Computed values

formula; method; result; measured
chalcopyrite AgGaS₂; revPBE; bulk modulus 54 GPa; bulk modulus = 60 GPa (give or take 8, by high-pressure x-ray diffraction)
1T-ZrS₂; optB88-vdW; computed band gap 0.85 eV; band gap = 1.68 eV (C6, indirect)